MgO, shear strain of +3% between the [001] and [110] directions / PBEsol on HSE06 bands + spin-orbit coupling / directionally averaged electron mobility at 300 K 297.9 cm2/V·s [observed: unstrained MgO (rocksalt, Fm-3m): electron mobility = 10 cm²/(V s) (300 K, Hall mobility)]
SnHfO4 (Cmmm) / PBEsol on HSE06 bands + spin-orbit coupling / directionally averaged electron mobility at 300 K 172.4 cm2/V·s
cubic ZnS, (001) in-plane biaxial strain of +0.8% / PBEsol on HSE06 bands + spin-orbit coupling / directionally averaged electron mobility at 300 K 454.1 cm2/V·s / mean mobility of electrons parallel to the strained plane at T = 300 K 454.2 cm2/V·s / mobility of electrons along the normal to the strained plane at T = 300 K 453.9 cm2/V·s / μ_h (300 K, directional average) 53.04 cm2/V·s / average hole mobility in the strained plane at 300 K 50.11 cm2/V·s / μ_p normal to the strained plane at 300 K 58.90 cm2/V·s [observed: ZnS (cubic, -43m, F-43m): electron mobility = 165 cm²/(V s) (300 K, undoped); unstrained ZnS (cubic, F-43m): hole mobility = 0.001 m²/(V s), or 10 cm²/(V s) (298 K)]
ZnSe / PBEsol on HSE06 bands + spin-orbit coupling / directionally averaged electron mobility at 300 K 799.6 cm2/V·s / μ_h (300 K, directional average) 77.18 cm2/V·s [observed: electron mobility = 540 cm²/(V s) (300 K, drift mobility, purest material), hole mobility = 28 cm²/(V s) (300 K, undoped)]
ZnTe, (001) in-plane biaxial strain of +1% / PBEsol on HSE06 bands + spin-orbit coupling / directionally averaged electron mobility at 300 K 1415 cm2/V·s / mean mobility of electrons parallel to the strained plane at T = 300 K 1412 cm2/V·s / mobility of electrons along the normal to the strained plane at T = 300 K 1421 cm2/V·s / μ_h (300 K, directional average) 186.4 cm2/V·s / average hole mobility in the strained plane at 300 K 168.1 cm2/V·s / μ_p normal to the strained plane at 300 K 223.2 cm2/V·s [observed: unstrained ZnTe (F-43m): hole mobility = 100 cm²/(V s) (298 K); unstrained ZnTe (sphalerite, F-43m): electron mobility = 340 cm²/(V s) (298 K)]
PtS (P4_2/mmc), +1% [001] uniaxial strain / PBEsol on HSE06 bands + spin-orbit coupling / directionally averaged electron mobility at 300 K 376.3 cm2/V·s / μ_e along the stress axis at 300 K 633.6 cm2/V·s / electron mobility μ_e at 300 K averaged over directions normal to the stress axis 247.6 cm2/V·s
BN (F-43m) / PBEsol on HSE06 bands + spin-orbit coupling / directionally averaged electron mobility at 300 K 1139 cm2/V·s / μ_h (300 K, directional average) 342.5 cm2/V·s [observed: electron mobility = 200 cm²/(V s) (zincblende, n-type, highest achieved, donor density 6e16 cm-3), hole mobility = 500 cm²/(V s) (cubic, 5e+18 carriers per cm³, Hall mobility, p-type)]
AlSb, +1.5% [111] uniaxial strain / PBEsol on HSE06 bands + spin-orbit coupling / directionally averaged electron mobility at 300 K 257.8 cm2/V·s / μ_e along the stress axis at 300 K 347.0 cm2/V·s / electron mobility μ_e at 300 K averaged over directions normal to the stress axis 213.2 cm2/V·s / μ_h (300 K, directional average) 826.4 cm2/V·s / hole mobility along the stress direction at 300 K 287.4 cm2/V·s / average μ_h normal to the stress axis at 300 K 1096 cm2/V·s [observed: unstrained AlSb (F-43m): hole mobility = 0.042 m²/(V s), or 420 cm²/(V s) (300 K, pure); unstrained AlSb (ZnS type, F-43m): electron mobility = 200 cm²/(V s)]
delafossite AgInO2 (R-3m), (0001) in-plane biaxial strain of -0.5% / PBEsol on HSE06 bands + spin-orbit coupling / directionally averaged electron mobility at 300 K 345.9 cm2/V·s / mean mobility of electrons parallel to the strained plane at T = 300 K 298.2 cm2/V·s / mobility of electrons along the normal to the strained plane at T = 300 K 441.4 cm2/V·s / μ_h (300 K, directional average) 18.84 cm2/V·s / average hole mobility in the strained plane at 300 K 20.09 cm2/V·s / μ_p normal to the strained plane at 300 K 16.36 cm2/V·s [observed: AgInO2 (delafossite, R-3m): electron mobility = 1.4 cm²/(V s) (film, 3.3e+20 carriers per cm³, 298 K, Hall mobility, Sn-doped, degenerate n-type)]
CdS (P6_3/mmc) / PBEsol on HSE06 bands + spin-orbit coupling / directionally averaged electron mobility at 300 K 463.1 cm2/V·s / electron mobility in the ab plane at 300 K 469.9 cm2/V·s / electron mobility (∥ c, 300 K) 449.5 cm2/V·s [observed: CdS (P63mc): electron mobility = 0.034 m²/(V s) (300 K, pure), electron mobility = 265 cm²/(V s) (in the basal plane, 295 K, drift mobility, time of flight); CdS (wurtzite, P63mc): electron mobility = 340 cm²/(V s)]
ZnSiN2 (R3m), (0001) in-plane biaxial strain of +1.5% / PBEsol on HSE06 bands + spin-orbit coupling / directionally averaged electron mobility at 300 K 651.3 cm2/V·s / mean mobility of electrons parallel to the strained plane at T = 300 K 771.1 cm2/V·s / mobility of electrons along the normal to the strained plane at T = 300 K 411.8 cm2/V·s / μ_h (300 K, directional average) 42.44 cm2/V·s / average hole mobility in the strained plane at 300 K 58.37 cm2/V·s / μ_p normal to the strained plane at 300 K 10.58 cm2/V·s
YInN2 (P3m1) / PBEsol on HSE06 bands + spin-orbit coupling / directionally averaged electron mobility at 300 K 703.2 cm2/V·s / electron mobility in the ab plane at 300 K 895.3 cm2/V·s / electron mobility (∥ c, 300 K) 318.9 cm2/V·s
diamond-cubic Ge (Fd-3m) / PBEsol on HSE06 bands + spin-orbit coupling / directionally averaged electron mobility at 300 K 3280 cm2/V·s / μ_h (300 K, directional average) 1822 cm2/V·s [observed: electron mobility = 3800 cm²/(V s) (298 K, pure), hole mobility = 1900 cm²/(V s) (295 K)]
ordered Mg0.5Zn0.5O (P3m1) / PBEsol on HSE06 bands + spin-orbit coupling / directionally averaged electron mobility at 300 K 182.6 cm2/V·s / electron mobility in the ab plane at 300 K 205.4 cm2/V·s / electron mobility (∥ c, 300 K) 136.8 cm2/V·s / mean mobility of electrons parallel to the strained plane at T = 300 K 205.4 cm2/V·s / mobility of electrons along the normal to the strained plane at T = 300 K 136.8 cm2/V·s
Ga2AlN3 (I-4m2), (001) in-plane biaxial strain of -1% / PBEsol on HSE06 bands + spin-orbit coupling / directionally averaged electron mobility at 300 K 1169 cm2/V·s / mean mobility of electrons parallel to the strained plane at T = 300 K 1158 cm2/V·s / mobility of electrons along the normal to the strained plane at T = 300 K 1192 cm2/V·s / μ_h (300 K, directional average) 85.01 cm2/V·s / average hole mobility in the strained plane at 300 K 91.68 cm2/V·s / μ_p normal to the strained plane at 300 K 71.67 cm2/V·s
ordered AlP0.5As0.5 (P3m1), (0001) in-plane biaxial strain of +2.4% / PBEsol on HSE06 bands + spin-orbit coupling / directionally averaged electron mobility at 300 K 339.5 cm2/V·s / mean mobility of electrons parallel to the strained plane at T = 300 K 449.5 cm2/V·s / mobility of electrons along the normal to the strained plane at T = 300 K 119.6 cm2/V·s / μ_h (300 K, directional average) 134.5 cm2/V·s / average hole mobility in the strained plane at 300 K 133.7 cm2/V·s / μ_p normal to the strained plane at 300 K 136.3 cm2/V·s
AlBN2 (Cm), (001) in-plane biaxial strain of +0.5% / PBEsol on HSE06 bands + spin-orbit coupling / directionally averaged electron mobility at 300 K 147.3 cm2/V·s / mean mobility of electrons parallel to the strained plane at T = 300 K 171.6 cm2/V·s / mobility of electrons along the normal to the strained plane at T = 300 K 98.59 cm2/V·s
GaAs, (001) in-plane biaxial strain of -1% / PBEsol on HSE06 bands + spin-orbit coupling / directionally averaged electron mobility at 300 K 8863 cm2/V·s / mean mobility of electrons parallel to the strained plane at T = 300 K 8941 cm2/V·s / mobility of electrons along the normal to the strained plane at T = 300 K 8708 cm2/V·s / μ_h (300 K, directional average) 572.8 cm2/V·s / average hole mobility in the strained plane at 300 K 641.4 cm2/V·s / μ_p normal to the strained plane at 300 K 435.8 cm2/V·s [observed: unstrained GaAs (F-43m): hole mobility = 400 cm²/(V s) (low field); unstrained GaAs (cubic, F-43m): electron mobility = 8500 cm²/(V s) (300 K)]
B2AsSb (R3m), -1.5% [0001] uniaxial strain / PBEsol on HSE06 bands + spin-orbit coupling / directionally averaged electron mobility at 300 K 539.1 cm2/V·s / μ_e along the stress axis at 300 K 449.5 cm2/V·s / electron mobility μ_e at 300 K averaged over directions normal to the stress axis 584.0 cm2/V·s / μ_h (300 K, directional average) 2637 cm2/V·s / hole mobility along the stress direction at 300 K 1170 cm2/V·s / average μ_h normal to the stress axis at 300 K 3371 cm2/V·s
antifluorite Mg2Si / PBEsol on HSE06 bands + spin-orbit coupling / directionally averaged electron mobility at 300 K 526.2 cm2/V·s / μ_e along the stress axis at 300 K 526.2 cm2/V·s / electron mobility μ_e at 300 K averaged over directions normal to the stress axis 526.2 cm2/V·s / μ_h (300 K, directional average) 157.2 cm2/V·s / hole mobility along the stress direction at 300 K 157.2 cm2/V·s / average μ_h normal to the stress axis at 300 K 157.2 cm2/V·s [observed: electron mobility = 400 cm²/(V s) (298 K), hole mobility = 70 cm²/(V s) (antifluorite, 298 K)]
AlN / PBEsol on HSE06 bands + spin-orbit coupling / directionally averaged electron mobility at 300 K 801.4 cm2/V·s / electron mobility in the ab plane at 300 K 924.5 cm2/V·s / electron mobility (∥ c, 300 K) 555.1 cm2/V·s / μ_h (300 K, directional average) 69.65 cm2/V·s / basal-plane hole mobility at 300 K 27.03 cm2/V·s / hole mobility μ_h along [001] at 300 K 154.9 cm2/V·s [observed: electron mobility = 426 cm²/(V s), electron mobility = 425 cm²/(V s), hole mobility = 14 cm²/(V s) (298 K), hole mobility = 14 cm²/(V s) (wurtzite, highest value), hole mobility = 14 cm²/(V s) (wurtzite, 300 K, intrinsic)]
β-cristobalite-like CO2 / PBEsol on HSE06 bands + spin-orbit coupling / directionally averaged electron mobility at 300 K 227.8 cm2/V·s / electron mobility in the ab plane at 300 K 148.0 cm2/V·s / electron mobility (∥ c, 300 K) 387.2 cm2/V·s
InP / PBEsol on HSE06 bands + spin-orbit coupling / directionally averaged electron mobility at 300 K 3654 cm2/V·s / μ_h (300 K, directional average) 168.1 cm2/V·s [observed: electron mobility = 4600 cm²/(V s) (cubic, -43m, 300 K, undoped), hole mobility = 150 cm²/(V s) (low-field)]
ordered Ga0.5Al0.5P (P-4m2), (001) in-plane biaxial strain of +1% / PBEsol on HSE06 bands + spin-orbit coupling (remark: doubtful) / directionally averaged electron mobility at 300 K 389.1 cm2/V·s / mean mobility of electrons parallel to the strained plane at T = 300 K 506.1 cm2/V·s / mobility of electrons along the normal to the strained plane at T = 300 K 155.2 cm2/V·s